{"compound": "half-Heusler ZrNiGe", "space_group": "F-43m", "method": "vdW-DF2", "computed smallest direct gap [eV]": 1.054}
{"compound": "B₂NP", "space_group": "P-4m2", "system": "+0.5% uniaxial strain along [001]", "method": "HSE06@PBE", "computed smallest direct gap [eV]": 1.390}
{"compound": "rock-salt InN", "space_group": "Fm-3m", "method": "DFT (PBEsol)", "arithmetic mean of the Voigt and Reuss shear moduli [GPa]": 104.8, "Young's modulus (Voigt–Reuss–Hill average) [GPa]": 263.2, "C11 [GPa]": 287.9, "C12 [GPa]": 124.9, "C44 [GPa]": 124.1, "ν (Hill average)": 0.255}
{"compound": "LaIrSi₃", "space_group": "I4mm", "experiment": "a = 4.282, c = 9.838 Å (diffraction)", "method": "DFT (PBEsol)", "lattice constant a [Å]": 4.255, "lattice parameter c [Å]": 9.814, "density [g/cc]": 7.765, "avg. NN distance rNN [Å]": 2.524, "minimum first-shell coordination distance d_min of Si [Å]": 2.367, "maximum first-shell Si–neighbour separation r_max [Å]": 2.588}
{"compound": "HfSnTiN3", "space_group": "I4mm", "method": "PET-OMat-S (machine-learned potential)", "arithmetic mean of the Voigt and Reuss shear moduli [GPa]": 91.76, "Young's modulus (Voigt–Reuss–Hill average) [GPa]": 228.5, "C11 [GPa]": 376.4, "C12 [GPa]": 124.7, "C13 [GPa]": 83.43, "C33 [GPa]": 154.6}
{"compound": "WMo3", "space_group": "P4/mmm", "method": "DFT (PBE)", "density of electronic states g(E) within roughly 0.2 eV on either side of the Fermi level [states/eV per atom]": 0.542, "⟨vF⟩ [10⁵ m/s]": 4.799}
{"compound": "delafossite copper indium oxide", "experiment": "volume 13.60 Å³/atom (diffraction)", "method": "DFT (LDA)", "atomic volume [Å³ per atom]": 13.2}
{"compound": "B2 MgLa", "method": "DFT (PBEsol)", "C44 [GPa]": 38.65, "direction-averaged ωp [eV]": 3.810, "bulk resistivity × MFP, directional mean [10⁻¹⁶ Ω m²]": 14.47, "ν (Hill average)": 0.261}
{"compound": "iridium", "system": "at 2.5 GPa", "experiment": "Ir (Fm-3m) at ambient pressure: volume 14.15 Å³/atom (diffraction)", "method": "GFN1-xTB (tight binding)", "atomic volume [Å³ per atom]": 15.0}
{"compound": "BaGaGeH", "space_group": "P3m1", "method": "PET-OMAD-S (machine-learned potential)", "remark": "without LO-TO splitting", "highest optical phonon frequency at Γ [1/cm]": 1136}
{"compound": "VNbCS", "space_group": "R3m", "method": "DFT (PBEsol)", "computed band-gap energy [eV]": 0.00}
{"compound": "Cu3Au-type Pt₃Sn", "system": "-1% biaxial strain in the (001) plane", "method": "PET-MAD-S 1.6 (machine-learned potential)", "total energy per atom referenced to zero strain [meV per atom]": 1.467, "average in-plane normal stress (+ tensile, − compressive) [GPa]": -1.574}